Computed values

9R-barium ruthenium trioxide in R-3m | RPBE | volume: 14.6 Å³/atom; vs measured: volume 13.78 Å³/atom (diffraction)
dysprosium ferrite (DyFeO3) in Pnma | r²SCAN0 | lattice constant a: 5.559 Å | lattice constant b: 7.571 Å | lattice constant c: 5.250 Å; vs measured: a = 5.596, b = 7.629, c = 5.301 Å (293 K, diffraction, on the paper's own axes)
cubic cadmium(II) telluride | r2SCAN | cohesive energy: 2.24 eV per atom; vs measured: cohesive energy 2.08 eV per atom (β, 298 K)
hexaboron monoxide (B6O) in R-3m | vdW-DF3-opt2 | bulk modulus: 231 GPa; vs measured: bulk modulus 221 GPa (ceramic, 298 K, with <1% B2O3, extrapolated to zero porosity)
chalcopyrite cadmium silicon diarsenide in I-42d, single point on the r2SCAN geometry | mBJ | theoretical least direct gap: 1.52 eV; vs measured: band gap 1.6 eV (chalcopyrite, 298 K)
Sr2InNbO6 in P21/c | r²SCAN+D4 | static permittivity: 24.2; vs measured: Sr2InNbO6 (phase not stated): static permittivity 26 (ceramic, microwave frequency)
Bi3CsSe5 in Pnma | PBEsol | lattice constant a: 22.580 Å | lattice constant b: 4.142 Å | lattice constant c: 12.355 Å; vs measured: a = 22.74, b = 4.171, c = 12.472 Å (293 K, diffraction, on the paper's own axes)
Pb2Nb2O3(SeO3)4 in C2/c | PBE0 | theoretical band gap: 4.76 eV; vs measured: Pb2Nb2O3(SeO3)4 (monoclinic): band gap 3.15 eV
GaHfPd2 in Fm-3m | r²SCANh | lattice constant a: 6.366 Å
orthorhombic zinc germanium dinitride in Pna21 | revPBE | volume: 11.9 Å³/atom; vs measured: volume 11.40 Å³/atom (diffraction)
D023 hafnium trialuminide | LDA | energy of formation: -0.43 eV/atom; vs measured: formation enthalpy -148 kJ/mol, or -0.384 eV per atom (give or take 0.021, at 300 K, by direct drop calorimetry)
B2 caesium chloride | HSE06+D3 | TO phonon at Γ: 102 cm⁻¹; vs measured: zone-centre TO phonon 99 cm⁻¹ (infrared reflectivity oscillator fit)